DFT results

Hg7In32MoSe24 (space group P1) by r2SCAN+rVV10 → shear modulus of elasticity 12 GPa, modulus of elasticity 31 GPa
Ru5W (space group P-62m, No. 189), (11-21) slab by RPA, on RPBE's structures → E_ads^RPA(CO) -1.97 eV
Y24AgAl7O48 (space group Cm) by r²SCAN → D_calc 5.05 g/cm3, energy above the lowest-energy combination of other phases 35 meV per atom, atomization energy per atom 6.91 eV/atom
alpha-MnS by r2SCAN+rVV10 → E_f -1.09 eV/atom [experiment: formation enthalpy = -214 kJ/mol (298 K, thermochemical tables)]